DFT results

formula  space group  system  method  remark  result  experiment
InGa6AlN8  Cm  +3% uniaxial strain along [100]  DFT (PBEsol)  -  unit-cell parameter a 22.34 Å; cell length b 3.194 Å; lattice parameter c 5.556 Å; density 5.853 g/cm3; mean nearest-neighbour (NN) spacing 1.952 Å; shortest Ga–X distance (X in the first shell) 1.917 Å  -
CoIn2F8  P21/c  -  PBE+U  -  unit-cell parameter a 6.018 Å; cell length b 4.465 Å; lattice parameter c 12.14 Å; interaxial angle β in the conventional cell 109.4 °  -
hafnium silicate (HfSiO₄)  Cmmm, #65  -  DFT (PBEsol)  doubtful  unit-cell parameter a 6.329 Å; ⟨d⟩ from the Hf site to its 6 NNs 2.049 Å  -
Mg4 S1 Se1 Te2  Pm, #6  Pm-type order, 62% pairs of dissimilar atoms  DFT (PBEsol)  -  unit-cell parameter a 6.987 Å; cell length b 4.346 Å; lattice parameter c 7.505 Å; density 3.377 g/cm3; mean nearest-neighbour (NN) spacing 2.568 Å  -
LaRu3Si2  P6/mmm  -  DFT (PBEsol)  -  unit-cell parameter a 5.625 Å; lattice parameter c 3.573 Å; density 8.449 g/cm3; mean nearest-neighbour (NN) spacing 2.553 Å; shortest Ru–X distance (X in the first shell) 2.414 Å; longest Ru bond length in the first coordination shell 2.414 Å  a = 5.676, c = 3.558 Å (powder XRD at room temperature)
Ge2 N4 Si1  I4̄2d, #122  -  DFT (PBE)  -  unit-cell parameter a 6.790 Å; lattice parameter c 6.663 Å; density 4.959 g/cm3; mean nearest-neighbour (NN) spacing 1.785 Å  -
Ni1 Pd1 Ru1 Si6  P3m1, #156  -  DFT (LDA)  -  unit-cell parameter a 3.912 Å; lattice parameter c 9.702 Å; density 5.613 g/cm3; mean nearest-neighbour (NN) spacing 2.366 Å  -
berthierite (FeSb₂S₄)  -  -2.4% equibiaxial strain in (001)  DFT (r2SCAN)  -  unit-cell parameter a 11.02 Å; cell length b 3.556 Å; lattice parameter c 14.14 Å; density 5.123 g/cm3; mean nearest-neighbour (NN) spacing 2.355 Å; shortest Fe–X distance (X in the first shell) 2.251 Å  FeSb2S4 (Pnma): a = 11.423, b = 3.765, c = 14.174 Å (diffraction, on the paper's own axes); unstrained FeSb2S4 (berthierite, Pnma): density = 4.64 g/cm³
MnZnSe2  P3m1  -  DFT (PBEsol)  -  unit-cell parameter a 4.045 Å; lattice parameter c 6.644 Å; density 4.909 g/cm3; mean nearest-neighbour (NN) spacing 2.465 Å  Zn0.5Mn0.5Se (alloy, wurtzite, P63mc): density = 4.7869 g/cm³ (X-ray density, X-ray diffraction)
As1 N2 Th2  I4/mmm, #139  at 2 GPa  DFT (r2SCAN)  -  unit-cell parameter a 3.973 Å; lattice parameter c 13.01 Å; density 9.168 g/cm3; mean nearest-neighbour (NN) spacing 2.550 Å; ⟨d⟩ from the As site to its 20 NNs 3.713 Å  -
ordered SnS₀.₂₅Se₀.₇₅  Pm, #6  -  rev-vdW-DF2  -  unit-cell parameter a 4.421 Å; cell length b 4.161 Å; lattice parameter c 11.61 Å; density 5.785 g/cm3; mean nearest-neighbour (NN) spacing 2.737 Å; interaxial angle β in the conventional cell 90.00 °  -
B1 lithium chloride  -  -  DFT (PBE)  -  unit-cell parameter a 5.142 Å; density 2.071 g/cm3; mean nearest-neighbour (NN) spacing 2.571 Å; d_min(Li–any atom) 2.571 Å  a = 5.13 Å (rock-salt (B1), 298 K), density = 2.07 g/cm³ (cubic, 298 K)